DFT results

- orthorhombic ordered Si0.5Ge0.125Sn0.375 [Pmm2], under an applied pressure of 0.5 GPa: PET-OMAD-S (machine-learned potential) lowest optical phonon frequency at Γ (imaginary shown as negative) 53.72 cm⁻¹
- orthorhombic LuTaN2O [Pmc21]: PBEsol hole effective mass m_h* harmonically averaged over directions 0.635 m_e, Hill shear modulus 94.58 GPa, E_VRH 239.7 GPa, ν (Hill average) 0.267, v_L (polycrystal) 5.235 km/s
- tetragonal W3Si2 [P4/mbm]: PET-MAD-S 1.6 (machine-learned potential) cell volume per atom 14.2 Å³/atom
- trigonal ordered Mg0.25Cd0.75Te [P3m1]: PBEsol E_f -0.49 eV atom⁻¹
- orthorhombic B4AlSb3As2 [Imm2]: r²SCAN density 5.374 g/cm3, mean nearest-neighbor separation 2.203 Å, cell parameter a 3.661 Å, cell length b 19.00 Å, c lattice constant 5.201 Å, B-site bond length averaged over the 4 nearest neighbours 2.220 Å
- rock-salt YAs: r²SCAN bulk modulus B_0 82 GPa
- monoclinic SnZrSi2O7 [C2]: mTASK (remark: doubtful) hole effective mass m_h* harmonically averaged over directions 1.888 m_e
- tetragonal Al2Se5 [I4/m], under uniaxial strain of -1% in the [100] direction: HSE06 calculated direct band gap 2.527 eV
- trigonal Ba3HfZrTiO9 [P3m1], under biaxial strain of -1% in the (0001) plane: vdW-DF2 calculated direct band gap 2.677 eV
- orthorhombic Hf2RuN3 [Immm]: HSE06 calculated band gap 0.00 eV
- 3C-SiC: r²SCAN+D4 (remark: without LO-TO splitting) highest phonon wavenumber at q = 0 (without LO–TO splitting) 803 cm⁻¹; vs experiment: highest zone-centre phonon = 797.5 cm⁻¹ (3C (zinc blende), 292 K, FTIR reflectance)
- monoclinic RbCsAgAu3P2 [Cm]: PBEsol v_L (polycrystal) 2.533 km/s, transverse elastic wave velocity in the polycrystal 0.922 km/s, Debye temperature from elastic constants 98.69 K